wurtzite magnesium telluride
functional: DFT-r2SCAN
volume: 33.7 Å^3/atom
experiment: volume = 33.00 Å³/atom (diffraction)